Computed values

SrHfGe2O6 (F-43m) (on the lattice of SrHfPb2O6) was studied in PBE0, where its calculated minimum direct band gap equals 3.911 eV. V$_{2}$MoSi$_{2}$ (P4/mbm) was studied in PET-OMat-S (machine-learned potential), where its incompressibility equals 195 GPa. BeO (P42/mnm) (+1% biaxial strain in the (100) plane) was studied in PET-MAD-S 1.6+D3(BJ) (machine-learned potential), where its volume per atom equals 7.1 Å³ per atom. In the lab, unstrained BeO (P42/mnm) shows a volume of 6.97 Å³/atom (diffraction). NaBiTi2O6 (R3) (+1.2% biaxial strain in the (0001) plane) was studied in r2SCAN, where its ε$_{⊥}$ (normal to the (0001) plane) equals -0.653 %.